First-principles data

formula  symmetry  system  theory  remark  result  lab value
trigonal GeZnO2  P3m1, No. 156  using the CdZnO2 cell parameters  DFT-r2SCAN  doubtful: this method may have relaxed the cell to another structure than the given one  effective mass of electrons 0.37 m0  -
Sn2HfGeSi2N8  Cm  -0.8% uniaxial strain along [001]  DFT-PBEsol  -  E(ε) − E(0) 0.777 meV per atom; σ (uniaxial, tension positive) -2.770 GPa  -
tetragonal Al2LuLaO6  I-42m, No. 121  +2% (001) biaxial strain  DFT-r2SCAN  -  effective mass of electrons 0.73 m0  -
tetragonal InMnNi2  P4_2/mmc, No. 131  -  SevenNet-0 (machine-learned potential)  -  E_form -0.07 eV atom⁻¹  InMnNi2 (Fm-3m): formation enthalpy = -97.99 kJ/mol (298 K, direct reaction calorimetry)
tetragonal nickel disilicide (NiSi2)  P4/mmm, No. 123  -  PET-OMat-S (machine-learned potential)  without LO-TO splitting  highest Γ-point phonon frequency 479 cm^-1  -
rhombohedral scandium aluminate (ScAlO3)  R3m, No. 160  -  rev-vdW-DF2  -  hole effective mass (harmonic mean over directions) 0.889 m0  -
monoclinic Sn4GeS3Te2  Cm, No. 8  +4.5% [010] uniaxial strain  DFT-PBEsol  -  atomic volume 25.9 A^3/atom  -
B2NAs  P-4m2  -  DFT (LDA)  -  B_0 212 GPa  -
monoclinic W2GeSi3  Pm, No. 6  -3% [001] uniaxial strain  DFT-PBEsol  -  atomic volume 13.5 A^3/atom  -
tetragonal MnAg3O3  P4_2/mnm, No. 136  -  DFT-r2SCAN  -  net magnetization 0.54 μB per atom  -
orthorhombic Si2CN4  Aea2, No. 41  +1.2% (001) biaxial strain  DFT-PBEsol  -  atomic volume 13.7 A^3/atom  -
rhombohedral InCdYO4  R3m, No. 160  -  DFT (LDA)  -  E_form -2.30 eV atom⁻¹  -
2H-lead iodide  P-3m1, No. 164  -  GW (G₀W₀@PBE)  -  calculated minimum direct band gap 3.070 eV  band gap = 2.32 eV (hexagonal, 298 K)
trigonal In2GaAs3  P3m1, No. 156  -  DFT-PBEsol  -  calculated density 5.489 g/cm³; average nearest-neighbor distance ⟨d_NN⟩ 2.544 Å; lattice constant a 4.210 Å; c-axis length 20.66 Å; mean bond length between the In site and its 4 nearest neighbours 2.613 Å  -
rhombohedral AlGaLu2O6  R3, No. 146  using the In2GaAlO6 cell parameters  DFT-PBE  -  minimum optical phonon frequency ω_min at the Γ point (imaginary modes negative) 123.6 cm^-1  -
tetragonal SnHfSe4  P-4m2, No. 115  pressure: 1.5 GPa  DFT-PBE  -  electronic density of states near the Fermi level (within about 0.2 eV) 0.205 states/eV per atom  -
Sr2BiTaO6  P4/mmm  -  DFT-r2SCAN  -  atomic volume 15.3 A^3/atom  -
MoSeTe  -  2D form, isotropic in-plane strain of +2%  SevenNet-0 (machine-learned potential)  without LO-TO splitting  highest Γ-point phonon frequency 271 cm^-1  -
Be2Cd2HgSe5  P3m1  -  RPBE  doubtful: the gap is so narrow that the bands may be inverted  effective mass of electrons 0.07 m0  -
tetragonal NbAl2SrO6  I-42m, No. 121  -  DFT-PBE  doubtful: it includes the strain energy of another functional's geometry  E_form -2.63 eV atom⁻¹  -
PdCoSi4  P4/mmm  -  DFT-PBEsol  -  E_form -0.45 eV atom⁻¹  -
AlB2-type tungsten diboride  -  -  BLYP  -  atomic volume 9.2 A^3/atom  volume = 8.03 Å³/atom (diffraction)
Mg3ZnSi4P8  P1  -  DFT-PBEsol  -  E_form -0.38 eV atom⁻¹  -
cubic VMg2O4  Fd-3m, No. 227  -  DFT (LDA)  doubtful  electronic density of states near the Fermi level (within about 0.4 eV) 0.378 states/eV per atom; spin polarization near the Fermi level 97.14 %  -